Computed values

- PI$_{3}$ (P6$_{3}$cm): HSE06 hybrid DFT theoretical E$_{g}$ 2.6 eV
- BaAgO2 (P4/mmm), wavelength: 633, thickness: 200: DFT (PBEsol) minimum plasma frequency over polarization directions 0.45 eV, median-to-maximum ratio of the plasma frequencies along the three principal axes 1, photon-energy span of the optically clear window above the lowest-lying plasmon mode 0.00 eV, optical reflectivity at a wavelength of 633 nm 36 %, localized surface plasmon resonance quality factor −ε$_{1}$/ε$_{2}$ at 633 nm 0.00, CIE L* 54
- Al(SeH)Se (Pm): HSE06 hybrid DFT theoretical E$_{g}$ 3.9 eV
- Ga2O3 (Pbcn): r2SCAN meta-GGA bulk modulus K 235 GPa; vs observed: Ga2O3 (C2/m): bulk modulus = 182.6 GPa (single crystal, resonant ultrasound spectroscopy)
- RbNaTa$_{2}$O$_{6}$ (Amm2), spin-unpolarized: r2SCAN meta-GGA ΔH$_{f}$ -2.9 eV/atom
- Mg$_{3}$In$_{2}$N$_{4}$ (P-3m1): r2SCAN meta-GGA (remark: without LO-TO splitting) maximum zone-center phonon frequency (no LO-TO splitting) 669 1/cm
- Na2HgSiS4 (I-4): r2SCAN meta-GGA pressure derivative of the average refractive index (dn/dP) 6.45 10⁻³ per GPa, maximum stress-optic coefficient 106.51 per TPa, largest longitudinal-mode acousto-optic figure of merit 7.38 10⁻¹⁵ s³/kg, maximum n⁷p²/(ρv) for Brillouin scattering 147.4 10⁻⁹ m² s/kg
- AgSrTeF (P4/nmm): HSE06 hybrid DFT theoretical E$_{g}$ 2.3 eV
- ScOs$_{2}$Si$_{2}$ (I4/mmm): r2SCAN+rVV10 ΔH$_{f}$ -0.6 eV/atom
- NaHg$_{2}$TaF$_{8}$ (P2/m): HSE06 hybrid DFT magnetization M 0.0 μB/atom
- SrPbO$_{2}$ (C2/c): HSE06 hybrid DFT theoretical E$_{g}$ 2.2 eV
- HfSiS (P4/nmm), element: Si: a learned potential, harmonic, on a structure that the potential relaxed and DFT didn't MLIP-predicted lowest ω$_{opt}$(Γ) (< 0 if imaginary) 105 1/cm, MLIP highest zone-center phonon frequency without the non-analytical correction 355 1/cm, lowest phonon frequency at cell-doubling wavevectors from a machine-learning potential (negative if imaginary) 64 1/cm, largest imaginary phonon frequency from a machine-learning potential (given as negative, 0 if none) 0 1/cm, phonon ω$_{max}$ (MLIP) 417 1/cm, average phonon frequency from a machine-learning interatomic potential 251 1/cm
- tetragonal BaO$_{2}$: G0W0@r2SCAN (with r2SCAN's spin-orbit coupling added) theoretical lowest direct energy gap at the G0W0 level including spin–orbit interaction 4.70 eV, theoretical minimum direct gap minus fundamental gap from G0W0 with spin-orbit coupling 0.00 eV
- CaZn4O5 (I-4): r2SCAN meta-GGA m*$_{DOS}$,e 0.282 mₑ, lightest principal electron mass 0.287 mₑ, maximum directional electron effective mass 0.295 mₑ, energy separation to the next conduction band at the CBM 4.33 eV, hole density-of-states effective mass 4.879 mₑ, minimum eigenvalue of the hole effective-mass tensor 2.527 mₑ
- alpha-SnS (Pnma): r2SCAN meta-GGA hole effective mass in the heaviest direction 1.19 mₑ, hole density-of-states effective mass 0.61 mₑ, splitting between the top two valence bands at the VBM 0.48 eV, minimum splitting between the top two valence bands near the VBM 0.00 eV; vs observed: hole mass = 0.95 m_e (orthorhombic, density-of-states)
- Cs$_{2}$PbClF$_{3}$ (I4mm): r2SCAN+rVV10 crystal density 4.88 g cm⁻³, formation energy with respect to competing phases 48 meV/atom, cohesive energy 3.82 eV/atom
- Na$_{2}$CoAlO$_{4}$ (P2/m), start: r²SCAN: G0W0@r2SCAN lowest direct E$_{g}$^QP (G0W0 from r2SCAN) 3.35 eV, energy difference between the lowest direct and fundamental quasiparticle gaps (G₀W₀, r²SCAN starting point) 0.00 eV
- LuBi2O4Cl (P4/mmm): r2SCAN+D4 average volume per atom 16 Å³/atom; vs observed: volume = 16.18 Å³/atom (diffraction)
- Rh$_{4}$Sn$_{7}$ (I4mm): r2SCAN meta-GGA average volume per atom 20 Å³/atom
- TiVH$_{3}$ (P4/nmm): r2SCAN meta-GGA magnetization M 0.0 μB/atom
- Ca$_{2}$PdPt (Fm-3m): DFT (PBEsol) magnetization M 0.0 μB/atom
- Zn$_{2}$InGe$_{2}$As$_{5}$ (C222$_{1}$): r2SCAN+rVV10 theoretical Kane energy parameter of the lowest vertical band-to-band transition 9.40 eV
- Lu$_{2}$MgPd$_{3}$ (P4/mmm), wavelength: 633, thickness: 10: DFT (PBEsol) average 700–1350 nm optical absorption per particle volume for a small spherical nanoparticle in water 5.1 μm² per μm³, imaginary part of the interband dielectric function averaged over 800–2500 nm 27.5
- SrHF (P-62m): r2SCAN meta-GGA r2SCAN product of volumetric thermal expansion coefficient and isothermal bulk modulus at 300 K 4.08 MPa/K
- D022 NbPd$_{3}$ (I4/mmm): r2SCAN+rVV10 crystal density 11.33 g cm⁻³, formation energy with respect to competing phases -44 meV/atom, cohesive energy 5.47 eV/atom, electronic density of states at the Fermi level N(E$_{F}$) 0.45 per eV per atom
- Ba2AsBr (R-3m): the Bethe-Salpeter equation (on r2SCAN's bands) BSE binding energy of the lowest singlet exciton 0.246 eV, energy of the first bright exciton relative to the lowest singlet exciton 9 meV, total oscillator strength of the lowest bright exciton 0.59 per nm³
- ScSiS (P4/nmm): DFT (PBEsol) Allen–Dynes logarithmic average frequency 26.6 meV, intrinsic London penetration depth 43 nm, intrinsic coherence length ξ$_{0}$ 2553 nm, λ$_{ep}$⟨(ħω)²⟩ 322 meV²
- GaVO$_{4}$ (Cmcm): r2SCAN meta-GGA average volume per atom 11 Å³/atom
- Ti$_{2}$NbAl (Cmcm): r2SCAN meta-GGA magnetization M 0.0 μB/atom
- L12 LuGa$_{3}$: isotropic Eliashberg theory in PBEsol superconducting critical temperature T$_{c}$ from the isotropic Eliashberg equations 1.5 K; vs observed: superconducting temperature = 2.2 K (give or take 0.25, by magnetisation, heat capacity and resistivity, on a single crystal)
- Cs$_{2}$Na$_{4}$WO$_{6}$ (P-3m1): r2SCAN meta-GGA theoretical E$_{g}$ 3.1 eV
- BaAg$_{2}$CuTe$_{3}$ (P2$_{1}$/m): r2SCAN meta-GGA crystal density 6.86 g cm⁻³, formation energy with respect to competing phases 69 meV/atom, electronic density of states at the Fermi level N(E$_{F}$) 0.07 per eV per atom